{"formula": "B2 W0.5Mo0.5", "xc": "vdW-DF-C09", "single-crystal elastic constant C44 [GPa]": 133.0, "Poisson's ratio (Hill)": 0.296, "polycrystalline longitudinal sound velocity [km/s]": 5.820, "transverse elastic wave velocity in the polycrystal [km/s]": 3.134, "elastic-constant Debye temperature TD [K]": 416.5}
{"formula": "hexagonal La2O2S", "sg": "P-3m1", "case": "+2.4% biaxial strain in the (10-10) plane", "xc": "rSCAN", "hole effective mass mh* harmonically averaged over directions [m₀]": 1.228}
{"formula": "trigonal PdPtSbAs", "sg": "No. 156", "xc": "revTPSS", "electronic density of states near the Fermi level (within about 0.2 eV) [states/eV per atom]": 0.553, "average Fermi velocity [10⁵ m/s]": 6.113}
{"formula": "spinel MnCr2S4", "sg": "Fd-3m", "experiment": "volume = 18.45 Å³/atom (diffraction)", "xc": "PBE", "remark": "not the ground state", "cell volume per atom [Å3/atom]": 18.5}
{"formula": "marcasite-type iron diselenide", "sg": "No. 58", "xc": "GW (G0W0 from PBE)", "calculated minimum direct band gap [eV]": 0.942}
{"formula": "Na2SiO3", "sg": "Cmc21", "case": "+1% biaxial strain in the (010) plane", "experiment": "Na2SiO3 (Cmc21): a = 10.43, b = 6.02, c = 4.81 Å (diffraction, on the paper's own axes); unstrained Na2SiO3 (Cmc21): density = 2.614 g/cm³", "xc": "PBEsol", "unit-cell parameter a [Å]": 10.65, "unit-cell edge length b [Å]": 6.048, "lattice parameter c [Å]": 4.868, "theoretical density [g/cc]": 2.585, "average nearest-neighbor distance ⟨dNN⟩ [Å]": 1.854, "shortest bond length from O to its first coordination sphere [Å]": 1.613}
{"formula": "rhombohedral CrMn3Ge4", "sg": "No. 146", "xc": "PET-OMat-S (machine-learned potential)", "remark": "without LO-TO splitting", "top zone-centre optical mode [cm^-1]": 300}
{"formula": "ScGa2AlN4", "sg": "P3m1", "xc": "PBE", "calculated electronic band gap [eV]": 2.64}
{"formula": "trigonal In2B5AlN8", "sg": "No. 156", "case": "-2% biaxial strain in the (0001) plane", "xc": "PBE", "strain component in the direction normal to (0001) [%]": 0.762}
{"formula": "TiSeTe", "case": "free-standing 2D crystal", "xc": "r2SCAN", "electronic density of states near the Fermi level (within about 0.2 eV) [states/eV per atom]": 0.315, "average in-plane Young's modulus Y2D [N/m]": 53.79}
{"formula": "tetragonal La2NiZnSb4", "sg": "No. 115", "case": "-0.8% biaxial strain in the (110) plane", "xc": "PBEsol", "electronic density of states near the Fermi level (within about 0.2 eV) [states/eV per atom]": 0.329, "elastic strain energy [meV per atom]": 1.320, "average in-plane normal stress (+ tensile, − compressive) [GPa]": -1.064}
{"formula": "tetragonal ordered In0.2Ga0.8As", "sg": "No. 119", "xc": "GFN1-xTB (tight binding)", "cell volume per atom [Å3/atom]": 24.2}